{"compound": "PtCdF6", "space_group": "R-3", "method": "LDA", "remark": "without LO-TO splitting", "ω_max(Γ) [cm⁻¹]": 619}
{"compound": "Ti3ZrRu4", "space_group": "Pmmm", "method": "PET-MAD-S 1.6 (machine-learned potential)", "remark": "without LO-TO splitting", "ω_max(Γ) [cm⁻¹]": 268}
{"compound": "Ca2SrWO6", "space_group": "C2/m, no. 12", "method": "r²SCAN+D3(BJ)", "remark": "without LO-TO splitting", "ω_max(Γ) [cm⁻¹]": 817}
{"compound": "zinc-blende MgS", "method": "PET-OMAD-S (machine-learned potential)", "remark": "without LO-TO splitting", "ω_max(Γ) [cm⁻¹]": 330, "experiment": "MgS (Fm-3m): highest zone-centre phonon 240 cm⁻¹ (infrared spectroscopy)"}
{"compound": "Sn4ZnTe5", "space_group": "I4, no. 79", "method": "HSE", "remark": "without LO-TO splitting", "ω_max(Γ) [cm⁻¹]": 147}
{"compound": "ordered Al0.25Ga0.75P", "space_group": "P3m1, no. 156", "system": "+3.6% shear deformation between [0001] and [1-100]", "method": "GGA-PBEsol", "remark": "without LO-TO splitting", "ω_max(Γ) [cm⁻¹]": 442}
{"compound": "In2Al2N3As", "space_group": "Cmm2, no. 35", "method": "PET-OMat-S (machine-learned potential)", "remark": "without LO-TO splitting", "ω_max(Γ) [cm⁻¹]": 593}
{"compound": "CaIn2Se4", "space_group": "I422, no. 97", "method": "r²SCAN+D3(BJ)-ATM", "remark": "without LO-TO splitting", "ω_max(Γ) [cm⁻¹]": 251}
{"compound": "ordered In0.5Al0.5Sb", "space_group": "P-4m2, no. 115", "system": "(001) plane strained biaxially by -0.8%", "method": "GGA-PBEsol", "remark": "without LO-TO splitting", "ω_max(Γ) [cm⁻¹]": 321}
{"compound": "ScHfN2", "space_group": "R-3m", "method": "GGA-PBEsol", "remark": "without LO-TO splitting", "ω_max(Γ) [cm⁻¹]": 593}
{"compound": "HfPtPdAu", "space_group": "I-4m2", "method": "PET-OMAD-S (machine-learned potential)", "remark": "without LO-TO splitting", "ω_max(Γ) [cm⁻¹]": 163}
{"compound": "Ta3Cu", "space_group": "P4/mmm, no. 123", "method": "r²SCAN", "remark": "without LO-TO splitting", "ω_max(Γ) [cm⁻¹]": 181}
{"compound": "Nb2Pd", "space_group": "I4/mcm, no. 140", "method": "r²SCAN", "remark": "without LO-TO splitting", "ω_max(Γ) [cm⁻¹]": 303}
{"compound": "Pd5Cu", "space_group": "P4/mmm, no. 123", "method": "HSE", "remark": "without LO-TO splitting", "ω_max(Γ) [cm⁻¹]": 224}
{"compound": "IrRhIn2", "space_group": "P4/mmm", "method": "GGA-PBEsol", "remark": "without LO-TO splitting", "ω_max(Γ) [cm⁻¹]": 204}
{"compound": "MgLaNO", "space_group": "P4/mmm, no. 123", "method": "MACE-MPA-0 (machine-learned potential)", "remark": "without LO-TO splitting", "ω_max(Γ) [cm⁻¹]": 471}
{"compound": "LuRuIn5", "space_group": "P4/mmm, no. 123", "method": "PET-MAD-S 1.6 (machine-learned potential)", "remark": "without LO-TO splitting", "ω_max(Γ) [cm⁻¹]": 203}
{"compound": "CaTe", "space_group": "P63/mmc", "system": "+0.5% uniaxial strain along [1-100]", "method": "r²SCAN", "remark": "without LO-TO splitting", "ω_max(Γ) [cm⁻¹]": 251}
{"compound": "Sr2AlO3H", "space_group": "I4mm", "system": "-1.5% biaxial strain in the (110) plane", "method": "r²SCAN", "remark": "without LO-TO splitting", "ω_max(Γ) [cm⁻¹]": 985}
{"compound": "CdPtSn2O6", "space_group": "Cmmm, no. 65", "system": "uniaxial [001] strain of -0.75%", "method": "GGA-PBEsol", "remark": "without LO-TO splitting", "ω_max(Γ) [cm⁻¹]": 705}
{"compound": "MgAg2Al2", "space_group": "C2/m, no. 12", "system": "(001) plane strained biaxially by +1.2%", "method": "PET-MAD-S 1.6 (machine-learned potential)", "remark": "without LO-TO splitting", "ω_max(Γ) [cm⁻¹]": 328}
{"compound": "KNaAg2C4N4", "space_group": "P2/m, no. 10", "system": "under 6 GPa pressure", "method": "GGA-PBEsol", "remark": "without LO-TO splitting", "ω_max(Γ) [cm⁻¹]": 2180}
{"compound": "ordered PbSe0.5Te0.5", "space_group": "R-3m, no. 166", "system": "ε_biax = +3% in the (0001) plane, all other strains zero", "method": "GFN1-xTB (tight binding)", "remark": "without LO-TO splitting", "ω_max(Γ) [cm⁻¹]": 173}
{"compound": "D019 Ti3In", "method": "PET-OMAD-S (machine-learned potential)", "remark": "without LO-TO splitting", "ω_max(Γ) [cm⁻¹]": 252}
{"compound": "TaMo5", "space_group": "Cmmm, no. 65", "system": "under 5 GPa pressure", "method": "EAM (force field)", "remark": "without LO-TO splitting", "ω_max(Γ) [cm⁻¹]": 281}
{"compound": "Na2Pb2S3", "space_group": "C2/m, no. 12", "method": "PET-OMAD-S (machine-learned potential)", "remark": "without LO-TO splitting", "ω_max(Γ) [cm⁻¹]": 247}
{"compound": "Mo2TiSi3", "space_group": "Amm2, no. 38", "method": "MACE-MPA-0 (machine-learned potential)", "remark": "without LO-TO splitting", "ω_max(Γ) [cm⁻¹]": 363}
{"compound": "Sr2AgZn", "space_group": "Amm2, no. 38", "method": "PET-OMAD-S (machine-learned potential)", "remark": "without LO-TO splitting", "ω_max(Γ) [cm⁻¹]": 137}
{"compound": "alpha-AgAlO2", "method": "r²SCAN", "remark": "without LO-TO splitting", "ω_max(Γ) [cm⁻¹]": 713, "experiment": "highest zone-centre phonon 711 cm⁻¹ (3-layer polytype, powder, Raman)"}
{"compound": "LiAuH2", "space_group": "R-3m, no. 166", "method": "MACE-MPA-0 (machine-learned potential)", "remark": "without LO-TO splitting", "ω_max(Γ) [cm⁻¹]": 1981}
{"compound": "Ni5SbTe2", "space_group": "I4/mmm", "system": "at 2 GPa", "method": "r²SCAN+rVV10", "remark": "without LO-TO splitting", "ω_max(Γ) [cm⁻¹]": 272}
{"compound": "ordered Cs0.4Na0.6H", "space_group": "C2/m, no. 12", "method": "r²SCAN", "remark": "without LO-TO splitting", "ω_max(Γ) [cm⁻¹]": 835}